Computed values

In3Ga2AlAs6 (space group Pmm2); DFT (r2SCAN); cell volume per atom: 25.5 Å^3/atom
Pt2CuIn (space group Fm-3m); DFT-PBEsol; cell volume per atom: 15.3 Å^3/atom
Ti3SnC (space group Pm-3m); GAM; cell volume per atom: 15.1 Å^3/atom
BaSr3H4N4 (space group Imm2); DFT (r2SCAN); cell volume per atom: 15.8 Å^3/atom
ZnHg2SeTe2 (space group P3m1); hybrid DFT (HSE06); cell volume per atom: 31.2 Å^3/atom
Be3CdSe2Te2 (space group C2); SevenNet-0 (machine-learned potential); cell volume per atom: 22.7 Å^3/atom
ScSeO (space group Cmce); DFT (LDA); cell volume per atom: 14.7 Å^3/atom
post-perovskite MgGeO3 (space group Cmcm), +1% biaxial strain in the (010) plane; rigid-ion Morse (force field); cell volume per atom: 9.5 Å^3/atom [expt.: unstrained MgGeO3 (C2/c): volume 10.88 Å³/atom (293 K, diffraction)]